First-principles data

We ran HSEsol+SOC on Zr2Pt2GaBi(110) (I-42d) (slab thickness = 6.7 Å) and found that its vacuum work function is 4.0 eV. We ran MACE-MPA-0 (machine-learned potential) on Ni3RhAl8 (Pm-3m) and found that its speed of sound (shear waves, polycrystal) is 3.225 km/s and its Debye temperature from elastic constants is 428.8 K. When Sn2Te5(100) (C2/m) (slab thickness = 11.7 Å) is calculated with GGA-PBEsol, the calculated direct band gap is 0.567 eV. When Ti5As2S (Pbam) is calculated with r2SCAN+rVV10, the D(E) averaged from about 0.4 eV below to about 0.4 eV above EF is 0.689 states/eV per atom. When Zn-site Au in Ir3Zn2 (R-3m) (1 of 14 replaced) is calculated with r2SCAN+SOC, the D(E) averaged from about 0.4 eV below to about 0.4 eV above EF is 0.646 states/eV per atom. We ran r²SCAN on BaAu (Pnma) and found that its lattice parameter a is 8.384 Å, its unit cell dimension b is 4.976 Å and its lattice parameter c is 6.425 Å. Experimentally, BaAu (Pnma) has a = 8.331, b = 4.931, c = 6.393 Å (diffraction, on the paper's own axes). We ran r2SCAN+SOC on a neutral vacancy on the Pt sublattice in Ti3PtC2 (P63/mmc) (48-atom host supercell) and found that its D(E) averaged from about 0.4 eV below to about 0.4 eV above EF is 0.522 states/eV per atom. We ran PET-OMat-S (machine-learned potential) on Sc-site La in ScIrAu2 (P4/mmm) (1 of 8 replaced) and found that its substitution energy is 0.9 eV. We ran GGA-PBEsol on the (11-20) surface of PdAu2 (R-3m) (4.3 Å film) and found that its E_surf is 1.5 J/m^2. We ran PBEsol+DMFT on RuIr (P-6m2) and found that its long-time d-shell moment in the paramagnet (maximum over sites) is 0.105 μB and its largest equal-time local magnetic moment of any d shell is 1.589 μB. We ran r²SCAN on Al-site Hg (site 4 of 5) in InAl5As4Sb2 (P3m1) (1 of 20 replaced) and found that its lattice parameter a is 4.155 Å, its lattice parameter c is 20.84 Å, its average distance from the dopant site to its 4 nearest neighbors is 2.666 Å and its atomic volume change ΔΩ/Ω0 is 0.526 %. We ran HSE06 on Ti6Pb2O(10-10) (P-3m1) (slab thickness = 15.4 Å) and found that its vacuum work function is 4.1 eV. We ran GGA-PBEsol on RuNi4(010) (Immm) (slab thickness = 3.5 Å) and found that its E_surf is 2.7 J/m^2. When Os-site Ru in CsRb2OsO4 (I-4m2) (1 of 4 replaced) is calculated with r²SCAN (remark: doubtful: the cell's symmetry or starting geometry may have kept it from a lower structure), the D(E) averaged from about 0.4 eV below to about 0.4 eV above EF is 0.363 states/eV per atom and the spin polarization ratio near the Fermi energy is 90.76 %. We ran SOGGA on a neutral vacancy on the Al sublattice (5-fold site) in CaPtPdAl2 (P4/nmm) (30-atom host supercell) and found that its D(E) averaged from about 0.4 eV below to about 0.4 eV above EF is 0.450 states/eV per atom. We ran HSE06 on a neutral vacancy on the Pd sublattice in Pd6AuSn12 (R-3) (38-atom supercell, referenced to the pure elements) (remark: doubtful: it includes the strain energy of another functional's geometry) and found that its defect formation energy is 1.8 eV. We ran HSE06 on the (11-20) surface of Ra2AsI (R-3m) (4.9 Å film) and found that its average nearest-neighbor distance ⟨dNN⟩ is 3.240 Å, its vertical distance between the film's topmost and bottommost nuclei is 2.648 Å and its separation of the closest pair of atoms is 3.128 Å. When WPt5 (R32) is calculated with r²SCAN, the D(E) averaged from about 0.4 eV below to about 0.4 eV above EF is 0.820 states/eV per atom. When a neutral Zr vacancy in La2ScZrAs4 (P2/m) (32-atom cell) is calculated with rev-vdW-DF2, the D(E) averaged from about 0.4 eV below to about 0.4 eV above EF is 0.267 states/eV per atom. When the (110) surface of Ti8C3N2 (C2/m) (15.4 Å film) is calculated with HSE06, the D(E) averaged from about 0.2 eV below to about 0.2 eV above EF is 0.426 states/eV per atom. We ran MACE-MPA-0+D3(BJ) (machine-learned potential) on InAl2GaP3Sb (Pm) and found that its formation enthalpy is -0.3 eV per atom. We ran LDA on Nb3In(110) (P4/mmm) (slab thickness = 9.6 Å) and found that its calculated Eg is 0.0 eV. As measured, bulk Nb3In (Pm-3n) has a band gap of 0 eV (a metal, no gap). We ran SOGGA on Fe2Pt5Ni5 (C2/m) and found that its D(E) averaged from about 0.4 eV below to about 0.4 eV above EF is 1.196 states/eV per atom, its spin polarization ratio near the Fermi energy is -35.72 % and its largest on-site spin moment is 2.987 μB. We ran HISS on the (010) surface of CdHg2S3 (Imm2) (12.4 Å film) and found that its calculated Eg is 1.9 eV.